How well do first-principles methods describe KScHBP2O9 (P-1)?

Volume
- calculated, r2SCAN meta-GGA: 11.99 Å³/atom
- measured: 11.97 Å³/atom (295 K, diffraction)